| formula | symmetry | theory | atomic volume [Å3/atom] | experimental value |
|---|---|---|---|---|
| Ta2MoS6 | P63/mcm | DFT-r2SCAN | 19.9 | - |
| BaCaYCuTeSe3 | Cmc21 | r²SCAN+rVV10 | 27.1 | - |
| NaBa4B3N6 | Im-3m | r²SCAN+rVV10 | 17.4 | volume 17.72 Å³/atom (diffraction) |
| CdAlSbTe | Pmn21 | r²SCAN+rVV10 | 31.6 | - |
| Tl4In3AlS8 | Cc | r²SCAN+rVV10 | 26.8 | - |
| Ti5MoN6 | P4/mmm | DFT-r2SCAN | 9.6 | - |
| LaIn7Ga16N24 | Pm | DFT-HSE06 | 12.8 | - |
| NaLuSc2In2Se6 | Cmcm | r²SCAN+rVV10 | 25.0 | - |